Computed values

DFT-r2SCAN gives PdBe2 (space group Pnma) a net magnetization of 0.00 μB/atom.
r²SCAN+U gives KFe4O7 (space group P312) an energy change from FM to the most stable non-FM ordering of -261 meV per magnetic atom.
r²SCAN+rVV10 predicts that Cu5Be2I9 (space group P1) has a ρ of 5.44 g/cm^3, an energy above the convex hull of competing phases of 25 meV/atom and a cohesive energy (E_coh) of 2.93 eV atom⁻¹.
DFT-r2SCAN predicts that AcIr2Ge2 (space group I4/mmm) has an E_f of -0.79 eV atom⁻¹.
r²SCAN+U predicts that K3U4O13 (space group I4mm) has a V/N of 15.2 Å^3/atom.
r²SCAN+D4 predicts that antimony(III) oxide (space group Cmc2_1) has a net magnetization of 0.00 μB/atom.
DFT-PBE gives ScWC2 (space group I4_1/amd) an E_f of -0.36 eV atom⁻¹.
Experiment gives LaVO4 (I41/amd) a bulk modulus of 93 GPa (nanostructure, high-pressure XRD). PBEsol, Reuss's bound at 300 K gives tetragonal LaVO4 (space group I41/amd) a BR (300 K, PBEsol) of 108 GPa.
DFT-HSE06 gives thallium hafnium chloride (space group P2_1/c) a calculated Eg of 4.92 eV.
DFT-r2SCAN gives Ca4MnO5 (space group R-3m) a calculated Eg (direct) of 2.54 eV.
DFT-r2SCAN predicts that Na2AuO (space group Pnnm) has a ρ of 6.28 g/cm^3, an energy above the convex hull of competing phases of 52 meV/atom and a cohesive energy (E_coh) of 3.09 eV atom⁻¹.
DFT-r2SCAN predicts that Gd2AgAu2 (space group Immm) has an E_f of -0.66 eV atom⁻¹.
DFT-r2SCAN predicts that Ru2ZnB2 (space group I41/amd) has a shear modulus of 97 GPa and a Young modulus of 253 GPa.
r²SCANh predicts that Ba2Cu2ThS5 (space group C2/m) has a calculated Eg (direct) of 1.84 eV, a ρ of 5.48 g/cm^3 and an energy above the convex hull of competing phases of -46 meV/atom.
DFT-PBE predicts that MnRhSi (space group Pnma) has a net magnetization of 1.16 μB/atom.
r²SCAN+U gives LiFeO3 (space group R3c) a V/N of 8.8 Å^3/atom.
r²SCAN+rVV10 predicts that BaZnBr4 (space group P-42_1c) has a net magnetization of 0.00 μB/atom.
r²SCAN+rVV10 gives Rb2SCl6 (space group Fm-3m) a ρ of 2.94 g/cm^3, an energy above the convex hull of competing phases of -73 meV/atom and a cohesive energy (E_coh) of 2.68 eV atom⁻¹.
DFT-r2SCAN predicts that Cs2TlAgF6 (space group R-3m) has a net magnetization of 0.00 μB/atom.
DFT-HSE06 predicts that rubidium calcium bromide (space group Pm-3m) has a calculated Eg of 5.32 eV.
GW (G₀W₀@r²SCAN) predicts that sodium magnesium fluoride (space group P2_13) (start: r²SCAN) has a calculated Eg of 11.61 eV.
Experiment gives NaSbS2 (β, NaCl type, high-temperature modification, Fm-3m) a density of 3.6 g/cm³ (X-ray density). r²SCAN+rVV10 predicts that NaSbS2 (space group Cc) has a ρ of 3.54 g/cm^3, an energy above the convex hull of competing phases of 18 meV/atom and a cohesive energy (E_coh) of 3.31 eV atom⁻¹.
an optimally tuned hybrid (PBE-based) gives In3(PO4)2 (space group I-43d) a short-range HFX fraction αSR (tuned) of 40.1 % and a spatial spread of the Wannier orbital on which the hybrid functional is tuned of 2.23 Å².
DFT-HSE06 predicts that yttrium pentaphosphide (space group P2_1/m) has a calculated Eg of 0.68 eV.